Computed values

Q: What does MACE-MPA-0 (machine-learned potential) give for D0a NbNi₃?
A: The formation energy is -0.30 eV/atom.
When it is measured, the formation enthalpy is -130 kJ/mol (give or take 0.049, by calorimetry).

Q: What does DFT (PBEsol) give for rutile VO₂ (remark: doubtful: it includes the strain energy of another functional's geometry)?
A: The formation energy is -2.44 eV/atom.
Experiment gives VO2 (P42/mnm) a formation enthalpy of -713 kJ/mol (tetragonal).

Task: estimate the DFT (PBEsol) result for Li3VNi3O8 (R-3m) (remark: doubtful: it includes the strain energy of another functional's geometry).
Answer: formation energy -1.53 eV/atom

Q: What does PET-MAD-S 1.6 (machine-learned potential) give for Ge₅SiN₈ (R3̄m)?
A: The formation energy is -0.25 eV/atom.